First-principles data

Crystal, Symmetry, Case, Theory, Remark, Magnetic moment [μB per atom], experiment
A15 V3Ga, Pm-3n, -, MS-B86bl, -, 0.35, -
tetragonal CuPdPtCo2Si, P-4m2, (2+2) SL, BEEF-vdW, -, 0.41, -
hexagonal vanadium(IV) carbide, P63/mmc, -, DFT-LDA, doubtful, 0.00, -
L10 CoPt, P4/mmm, -, r²SCAN, -, 1.20, net moment = 1.2 μB/atom
CuNi, P-3m1, 4 + 4 superlattice, SOGGA, -, 0.26, -
tetragonal Au3Mo, I4/mmm, -, DFT-LDA, -, 0.17, -
tetragonal Cd2NiCo2CuFe2, P-4m2, -, MGGAC, -, 1.23, -
MoWCo8Pt2, P-4m2, 1 + 1 superlattice, r2SCAN+rVV10, doubtful, 1.01, -